* ScRh3 (Pm-3m): revTPSS cell volume per atom 15 Å³/atom [experimental value: volume = 14.81 Å³/atom (diffraction)]
* hexagonal Pd2Ge (P-62m): PBE+D3 unit-cell parameter a 6.760 Å, c 3.367 Å [experimental value: a = 6.673, c = 3.386 Å (Fe2P type)]
* spinel CdSc<sub>2</sub>S<sub>4</sub>: r2SCAN0 cell volume per atom 22 Å³/atom
* anosovite-type tantalum(V) nitride: SCAN (remark: without LO-TO splitting) ω<sub>max</sub>(Γ) 901 cm-1 [experimental value: Ta3N5 (orthorhombic Ta3N5, Cmcm): highest zone-centre phonon = 910 cm⁻¹ (film, 300 K, Raman spectroscopy)]
* Heusler Ni<sub>2</sub>ZrAl: HSE06 magnetic moment per atom 0.2 μ_B/atom
* Heusler Co<sub>2</sub>TiSi: revTPSS magnetic moment per atom 0.5 μ_B/atom [experimental value: net moment = 0.49 μB/atom (at 5 K, by SQUID magnetometry, on a polycrystal)]
* tarapacaite (potassium chromate(VI)): AM05 (remark: without LO-TO splitting) ω<sub>max</sub>(Γ) 953 cm-1
* Tl<sub>2</sub>CdSnSe<sub>4</sub> (#121): PBEsol cell volume per atom 27 Å³/atom
* trititanic acid (#12): PBE cell volume per atom 12 Å³/atom [experimental value: volume = 11.31 Å³/atom (300 K, diffraction)]
* CsCl-type nickel titanium: PBE magnetic moment per atom 0.0 μ_B/atom
* WTe2 (Pmn21): MS2 (remark: the same as without the splitting, since it is a metal in MS2) NAC-corrected ω<sub>max</sub> at Γ 245 cm-1
* Sr2YbNbO6 (P21/c): HSE06 (remark: of the electrons alone, at long wavelengths) n 2.01, birefringence 0.00843
* BaMn2As2 (I4/mmm): RPBE unit-cell parameter a 4.172 Å, c 13.545 Å [experimental value: a = 4.169, c = 13.473 Å (tetragonal ThCr2Si2-type, single crystal, 293 K, single-crystal x-ray diffraction)]
* rock-salt TiN (Fm-3m): PBE (remark: the same as without the splitting, since it is a metal in PBE) NAC-corrected ω<sub>max</sub> at Γ 506 cm-1
* TmNi2B2C (I4/mmm): rVV10 heat of formation -0.5 eV per atom
* CuFeSe2 (P-42m): PBE0 computed VBM–CBM gap 2.2 eV
* YNiAl (P-62m): r2SCAN heat of formation -0.6 eV per atom
* zinc-blende indium(III) arsenide (#216): PBEsol bulk modulus B 56 GPa [experimental value: bulk modulus = 60 GPa (zincblende)]
* CrF3 (R-3c): BLYP cell volume per atom 13 Å³/atom
* calcium hexaboride (#221): HSE06 heat of formation -0.4 eV per atom [experimental value: formation enthalpy = -28.6 kcal/mol (298 K)]
* Nb<sub>2</sub>CAs MAX phase (#194): MS2 cell volume per atom 14 Å³/atom
* filled skutterudite PrFe<sub>4</sub>P<sub>12</sub>: LAK unit-cell parameter a 7.863 Å [experimental value: a = 7.815 Å (filled skutterudite)]
* monoclinic GaTe (C2/m): revPBE (remark: it relaxed far from the starting structure) ε(0) 8 [experimental value: static permittivity = 9.66 (monoclinic, in the basal plane)]
* europium manganite (#62): optB88-vdW spin moment of europium 6.28 μB, spin moment of manganese 2.71 μB
* calcite-type vanadium borate: r2SCAN+rVV10 unit-cell parameter a 4.614 Å, c 14.446 Å [experimental value: a = 4.573, c = 14.32 Å (diffraction)]
* PrPt (Pnma): r2SCANh cell volume per atom 25 Å³/atom
* marcasite-type osmium diphosphide, structure from r2SCAN relaxation: G₀W₀@r2SCAN computed VBM–CBM gap 1.1 eV [experimental value: optical gap = 1.2 eV (ceramic, 298 K, diffuse reflectance)]
* HfAu<sub>3</sub> (#59): B3LYP cell volume per atom 19 Å³/atom
* BaMn<sub>2</sub>Sb<sub>2</sub> (#139): optB86b-vdW spin moment of manganese 3.63 μB [experimental value: ordered moment = 3.83 μB (tetragonal ThCr2Si2-type, single crystal, for Mn, 6 K, single-crystal neutron diffraction)]
* K3SmAs2S8 (C2/c), on the r2SCAN+rVV10 structure: G₀W₀@HSE06 (remark: 4f levels left out) computed minimum direct band gap 3.98 eV [experimental value: band gap = 2.2 eV (UV/vis/NIR spectroscopy)]
* monoclinic CaSi<sub>2</sub>O<sub>5</sub>: SCAN unit-cell parameter a 6.339 Å, lattice parameter b 8.380 Å, c 6.545 Å, interaxial angle β 113.29 deg [experimental value: a = 6.342 Å (single crystal, single-crystal X-ray diffraction at room pressure, on the paper's own axes)]
* europium oxysulfate (#15): B3LYP unit-cell parameter a 13.974 Å, lattice parameter b 4.217 Å, c 8.190 Å, interaxial angle β 107.48 deg